Simulation summary

LDA gives BiCuCs2I6 (P4/mmm) (remark: doubtful: it includes the strain energy of another functional's geometry) an enthalpy of formation of -1.1 eV per atom.
MEAM (force field) gives Ni2FeMn (I-4m2) a compression modulus of 167 GPa.
r2SCAN+rVV10 gives ZnO (R-3m) (remark: doubtful) a directional harmonic mean hole mass ⟨1/m_h*⟩⁻¹ of 0.777 m_e. Experimentally, ZnO (wurtzite, P63mc) has a hole mass of 0.59 m_e.
GGA-PBE gives Ge3Si (P-4m2) a lattice parameter a of 4.012 Å, a cell parameter along the c axis of 5.670 Å, a ρ of 4.475 g/cm^3, an average nearest-neighbor distance of 2.446 Å, a minimum first-shell coordination distance d_min of Si of 2.435 Å and a longest Si–neighbour distance in the first coordination sphere of 2.435 Å.
r2SCAN+D3(BJ) gives ZrSe3 (P21/m) (+0.75% [100] uniaxial strain) a total energy per atom referenced to zero strain of 0.341 meV atom⁻¹ and a uniaxial stress σ (positive in tension) of 0.678 GPa.
GGA-PBEsol gives K2Te3 (Pnma) an enthalpy of formation of -0.7 eV per atom.
rev-vdW-DF2 predicts that MoSSe (P63mc) (ε_biax = +1.6% in the (0001) plane) has a total energy per atom referenced to zero strain of 7.140 meV atom⁻¹ and a mean in-plane stress σ_∥ (positive = tensile) of 3.589 GPa.
MACE-MPA-0 (machine-learned potential) predicts that ordered ZnSe0.5Te0.5 (P3m1) (shear strain of +4.5% between the [1-100] and [0001] directions) has a total energy per atom referenced to zero strain of 3.007 meV atom⁻¹ and a shear stress σ_s of 0.791 GPa.
r²SCAN gives a 2D sheet of ZrHf2S4Se2 (uniaxial strain ε_xx = +0.8%, x ∥ shortest lattice vector) an ionization energy of 6.4 eV.
GGA-PBE predicts that WMoO6 (P4/nmm) (at 5 GPa) has an average volume per atom of 14 Å³ per atom.
GGA-PBE gives CuPt-type In0.5Ga0.5As (ε_biax = -1% in the (0001) plane) a strain component in the direction normal to (0001) of 0.501 %.
WC gives a 2D sheet of GaTe an ionization energy of 5.4 eV.
AM05 gives D0a Ni3Nb a DOS within ~0.2 eV of E_F of 0.659 states/eV per atom.
LDA gives GaScS3 (P3m1) (1 GPa) a calculated smallest valence-to-conduction band gap at the same k-point of 1.150 eV.
GGA-PBE gives α-Mg (2 GPa) a DOS within ~0.2 eV of E_F of 0.411 states/eV per atom.
SCAN gives SnMg2SiP4 (I-4) (remark: doubtful: it includes the strain energy of another functional's geometry) an enthalpy of formation of -0.4 eV per atom.
SevenNet-0 (machine-learned potential) predicts that Al3Rh2Mn3 (P-6m2) has a softest optical mode frequency at q = 0 (negative if unstable) of -80.46 cm⁻¹.
PBE+D3(BJ) predicts that NbSSe (P-6m2) (P-6m2 chemical order, 5% hetero-pairs) (remark: doubtful) has a DOS within ~0.4 eV of E_F of 0.696 states/eV per atom.
GGA-PBE gives MoVTaSi6 (P2) (3 GPa) a DOS within ~0.2 eV of E_F of 0.403 states/eV per atom.
PBE+D3(BJ) gives ordered Hf0.5Zr0.5Cl3 (P312) (3 GPa) a relative volume variation of -8.968 %.
PBEsol+SOC gives a 2D sheet of ordered Ga0.5Al0.5Te (ε_biax = +1.6% in plane) (remark: doubtful) an electron affinity (EA) of 3.8 eV.
LDA gives h-BN (P63/mmc) (-2% uniaxial strain along [11-20]) a calculated E_g of 3.4 eV. Experimentally, unstrained BN (hexagonal, P63/mmc) has a band gap of 6.4 eV (approximate).
GGA-PBE gives delta-MoN (P63mc) (ε_biax = +0.75% in the (0001) plane) an average volume per atom of 10 Å³ per atom. Measurements on unstrained MoN (P63mc) find a volume of 10.01 Å³/atom (diffraction).
GGA-PBEsol gives inverse perovskite LiSrH3 (Pm-3m) a lattice parameter a of 3.755 Å, a ρ of 3.062 g/cm^3 and an average nearest-neighbor distance of 2.033 Å. Experiment gives it a = 3.833 Å (inverse cubic perovskite, 298 K, XRD) and a density of 2.877 g/cm³ (perovskite, X-ray powder diffraction).